Relaxed structures from a DFT study of Ce on Dy's site in Dy2O3 (Ia-3)

They can include metastable forms and reference structures, such as a clean host or a free molecule. Learned potentials proposed many of the starting structures, and made any amorphous part.

A periodic cell (CeDy31O48, net moment 1 μB), relaxed in DD-RSH-CAM:
80
Lattice="0 0 -10.5989 0 10.5989 0 10.5989 0 0" pbc="T T T"
Dy 7.942 7.602 -10.591
Dy 2.671 8.265 -10.592
O 3.787 1.366 -9.558
O 6.784 3.931 -9.553
O 1.497 6.655 -9.551
O 9.061 9.205 -9.491
O 9.487 1.537 -9.204
O 1.042 3.788 -9.234
O 6.34 6.79 -9.225
O 4.269 9.099 -9.226
O 6.654 1.049 -9.102
O 3.924 4.252 -9.11
O 9.223 6.328 -9.102
O 1.393 9.488 -9.061
Dy 5.288 2.647 -8.292
Dy 10.587 7.925 -8.266
Dy 2.308 5.289 -7.954
Dy 8.264 0.009 -7.927
Dy 7.601 5.295 -7.948
Dy 2.995 10.588 -7.946
Dy 10.587 2.655 -7.604
Dy 5.302 7.945 -7.605
O 1.366 1.043 -6.813
O 9.22 4.257 -6.793
O 3.927 6.339 -6.802
O 6.665 9.55 -6.787
O 4.251 1.491 -6.676
O 6.338 3.799 -6.673
O 1.048 6.785 -6.669
O 9.548 9.1 -6.656
O 9.098 1.375 -6.33
O 1.49 3.925 -6.349
O 6.798 6.67 -6.342
O 3.808 9.221 -6.344
Dy 5.298 -0.001 -5.302
Dy 10.597 0 -5.302
Dy 2.647 2.309 -5.313
Dy 7.944 2.996 -5.297
Dy 5.298 5.299 -5.302
Dy 10.597 5.299 -5.302
Dy 2.652 7.602 -5.306
Dy 7.95 8.289 -5.292
O 6.788 1.377 -4.261
O 3.798 3.928 -4.261
O 9.106 6.673 -4.254
O 1.498 9.223 -4.274
O 1.049 1.499 -3.947
O 9.549 3.814 -3.935
O 4.258 6.799 -3.931
O 6.345 9.107 -3.927
O 3.931 1.049 -3.816
O 6.669 4.259 -3.802
O 1.376 6.34 -3.812
O 9.23 9.555 -3.79
Dy 5.295 2.653 -2.998
Dy 0.01 7.943 -2.999
Dy 7.601 0.011 -2.658
Dy 2.995 5.304 -2.656
Dy 2.333 10.588 -2.677
Dy 8.288 5.309 -2.65
Dy 0.008 2.673 -2.338
Dy 5.307 7.951 -2.311
O 9.204 1.11 -1.542
O 1.374 4.27 -1.502
O 6.673 6.347 -1.494
O 3.943 9.55 -1.501
O 6.327 1.499 -1.377
O 4.256 3.808 -1.379
O 9.554 6.811 -1.37
O 1.109 9.061 -1.399
O 1.536 1.394 -1.114
O 9.099 3.944 -1.052
O 3.812 6.667 -1.051
O 6.81 9.232 -1.046
Ce -0.001 0 -0.002
Dy 5.298 -0.001 -0.002
Dy 7.925 2.333 -0.013
Dy 2.654 2.996 -0.013
Dy -0.001 5.299 -0.003
Dy 5.298 5.299 -0.003

A periodic cell (CeDy31O48, charge -1, net moment 2 μB), relaxed in DD-RSH-CAM:
80
Lattice="0 0 -10.5989 0 10.5989 0 10.5989 0 0" pbc="T T T"
Dy 5.279 0.006 -10.593
Dy 0.007 5.28 -10.595
Dy 2.67 8.263 -10.587
O 3.776 1.374 -9.538
O 6.786 3.938 -9.549
O 1.507 6.645 -9.542
O 9.043 9.193 -9.419
O 9.477 1.526 -9.216
O 1.062 3.777 -9.226
O 6.349 6.809 -9.239
O 4.253 9.107 -9.213
O 6.644 1.058 -9.092
O 3.93 4.259 -9.113
O 9.235 6.331 -9.117
O 1.375 9.478 -9.073
Dy 5.287 2.654 -8.287
Dy 10.587 7.925 -8.259
Dy 7.608 5.317 -7.966
Dy 8.259 0.016 -7.925
Dy 2.315 5.287 -7.948
Dy 2.976 10.587 -7.949
Dy 10.586 2.653 -7.621
Dy 5.304 7.948 -7.614
O 1.374 1.064 -6.824
O 9.223 4.267 -6.8
O 3.927 6.343 -6.797
O 6.658 9.553 -6.784
O 4.259 1.488 -6.671
O 6.342 3.804 -6.673
O 1.053 6.785 -6.662
O 9.558 9.101 -6.662
O 6.794 6.67 -6.352
O 9.106 1.389 -6.344
O 1.489 3.932 -6.342
O 3.8 9.224 -6.335
Dy 0.006 0.007 -5.321
Dy 2.654 2.315 -5.314
Dy 7.947 2.989 -5.295
Dy 5.302 5.303 -5.298
Dy 10.596 5.318 -5.288
Dy 2.635 7.609 -5.283
Dy 7.951 8.299 -5.303
Dy 5.311 10.596 -5.283
O 6.808 1.362 -4.252
O 3.804 3.928 -4.257
O 9.087 6.684 -4.253
O 1.484 9.236 -4.272
O 1.059 1.509 -3.959
O 9.552 3.817 -3.942
O 4.249 6.795 -3.93
O 6.347 9.088 -3.916
O 9.215 9.601 -3.898
O 3.938 1.054 -3.815
O 6.669 4.25 -3.806
O 1.362 6.349 -3.792
Dy 5.317 2.635 -2.991
Dy 10.531 8.011 -2.95
Dy 2.988 5.306 -2.652
Dy 2.338 10.588 -2.675
Dy 8.299 5.297 -2.648
Dy 7.651 10.531 -2.59
Dy 0.016 2.675 -2.342
Dy 5.296 7.953 -2.3
O 9.194 1.181 -1.564
O 1.388 4.256 -1.494
O 6.683 6.348 -1.512
O 3.938 9.561 -1.499
O 6.331 1.484 -1.365
O 4.265 3.8 -1.376
O 9.601 6.703 -1.385
O 1.182 9.041 -1.415
O 1.521 1.379 -1.125
O 9.102 3.938 -1.041
O 3.815 6.66 -1.047
O 6.703 9.216 -0.999
Dy 8.011 7.651 -0.07
Ce 10.516 10.523 -0.077
Dy 7.928 2.338 -0.013
Dy 2.65 2.977 -0.014
Dy 5.317 5.312 -0.005
